First-principles data

Pt2NiCd [C2/m], (010) surface, 6.9 Å film by DFT-r2SCAN => DOS within ~0.2 eV of E$_{F}$ 1.185 states/eV per atom
InAlPAs [R3m], (11-20) face, 4.1 Å film by DFT-PBE => surface energy 0.45 J m⁻²
MgZnGeO$_{4}$ [Imma], copper substitutional on zinc, 1 in 4 by DFT-PBE => cell spin magnetic moment 1 μB, maximum local spin moment 0.618 μB
CaGe2 [P-3m1], (11-20) surface, 18.3 Å film by LAK (remark: doubtful: it includes the strain energy of another functional's geometry) => surface energy 0.66 J m⁻²
(100)-oriented CsAuBr₃ perovskite surface [I4/mmm], 11.9 Å film by revTPSS => ionization potential 6.23 eV
SiO$_{2}$ [P6$_{3}$22], neutral oxygen vacancy (site 2 of 2), 36-atom cell by DFT-PBEsol (remark: doubtful: the cell's symmetry or starting geometry may have kept it from a lower structure) => mean outward displacement of first-shell atoms from the defect site -0.359 Å, maximum host-atom displacement 0.359 Å
ordered Al$_{0.5}$Ga$_{0.5}$F$_{3}$ [P4/mmm] by HSE06@PBE => theoretical band-gap energy 7.62 eV
YSc$_{2}$AlGa$_{2}$N$_{6}$ [Pmm2] by RPBE (remark: doubtful: it includes the strain energy of another functional's geometry) => formation energy per atom -1.02 eV atom⁻¹
Pb$_{3}$S$_{2}$Se [I4/mmm], (110) face, 6.0 Å film by DFT-PBEsol => electron affinity χ 3.03 eV
Ti [Fm-3m], substitutional scandium, 1 in 27 by DFT-PBEsol (remark: doubtful: it includes the strain energy of another functional's geometry) => ΔE$_{sub}$ 0.40 eV
Ba$_{3}$C [P-31m], neutral barium vacancy, 24-atom cell by DFT-PBE => mean outward displacement of first-shell atoms from the defect site 0.366 Å, maximum host-atom displacement 0.435 Å
zinc-blende SiC by r²SCAN+D3(BJ) => theoretical band-gap energy 1.74 eV; vs measured: band gap 2.3 eV (β (cubic, 3C))
MgGe$_{2}$O$_{5}$ [Cmcm] by SevenNet-l3i5 (machine-learned potential) => Hill-averaged shear modulus G$_{H}$ 72.94 GPa, E$_{VRH}$ 189.8 GPa, VRH Poisson's ratio 0.301, aggregate compressional wave velocity V$_{P}$ 7.395 km/s, speed of sound (shear waves, polycrystal) 3.947 km/s, elastic-constant Debye temperature T$_{D}$ 589.1 K
Ba$_{4}$Cl$_{5}$F$_{3}$ [Pm] by DFT-PBEsol => average electronic part of the relative permittivity 3.088, static refractive index n(0) averaged over directions 1.757
CuGaS2 [P4/mmm], neutral Cu-on-S antisite (next to 2 Cu and 4 Ga), 32-atom cell, from the pure elements by DFT-PBEsol => E$_{f}$ 2.12 eV
PbGeS$_{3}$ [P2$_{1}$/c] by rev-vdW-DF2 => volume 25.0 Å3/atom
MgZnO2 [R-3m] by r²SCANh => theoretical widest DOS gap near the Fermi level E$_{F}$ 4.270 eV, theoretical occupied-unoccupied gap 4.270 eV; vs measured: MgZnO2 (alloy, P63mc): band gap 4.5 eV (film)
ordered Ge$_{0.25}$Si$_{0.75}$O$_{2}$ [C2], neutral copper at an interstitial site, 24-atom cell by PBEsol+U => cell spin magnetic moment 1 μB, maximum local spin moment 0.306 μB
MgSnAs2 [R3m], (11-20) surface, 8.6 Å film by BLYP (remark: doubtful: it includes the strain energy of another functional's geometry) => surface energy 0.38 J m⁻²
ordered In$_{0.5}$Al$_{0.5}$N [P3m1] by DFT-PBEsol => volume 12.9 Å3/atom
beta-Mn2V2O7 [C2/m], neutral O vacancy (4-fold site), 33-atom cell by DFT-PBE => maximum host-atom displacement 0.566 Å
AlInSc$_{2}$O$_{6}$ [R3] by DFT-PBEsol => volume 11.0 Å3/atom
BiSbSe$_{2}$Te [C2/m], sheet, 1 layer by vdW-DF-cx => directional harmonic mean hole mass ⟨1/m$_{h}$*⟩⁻¹ 0.470 mₑ
Zn$_{2}$SiO$_{4}$ [I-42d], antimony substitutional on zinc, 1 in 8 by PBE+D3 (remark: doubtful: it includes the strain energy of another functional's geometry) => ΔE$_{sub}$ 3.67 eV
GaP [R-3m] by DFT (LDA) => lattice parameter along the a axis 3.799 Å, cell parameter along the c axis 18.92 Å
ordered GaP$_{0.4}$As$_{0.6}$ [Cm], silicon substitutional on arsenic (site 2 of 3), 1 in 9 by DFT-r2SCAN (remark: doubtful: it includes the strain energy of another functional's geometry) => ΔE$_{sub}$ 1.63 eV
InGaNAs [P3m1] by DFT (LDA) => DOS within ~0.2 eV of E$_{F}$ 0.116 states/eV per atom
BaSrTi2O6 [Amm2], N substituting for O (site 4 of 4), 8.33% N by DFT-PBEsol => cell spin magnetic moment 0.999 μB
RuCo$_{2}$NiSi$_{8}$ [Pmmm] by DFT-PBEsol => volume 13.2 Å3/atom
L12 Ag$_{3}$In, zinc substitutional on indium, 1 in 8 by DFT-PBEsol => lattice parameter along the a axis 4.121 Å, doped-site bond distance d$_{avg}$, averaged over the 12 nearest neighbours 2.868 Å, per-atom volume change ΔV/V$_{0}$ -1.084 %
Fe$_{3}$CoNi$_{2}$ [C2/m], (010) face, 5.4 Å film by DFT-r2SCAN => net magnetic moment μ 2.07 μ_B/atom
TaCu [P-6m2], (11-20) face, 5.6 Å film by PET-MAD-S 1.6 (machine-learned potential) => surface energy 1.99 J m⁻²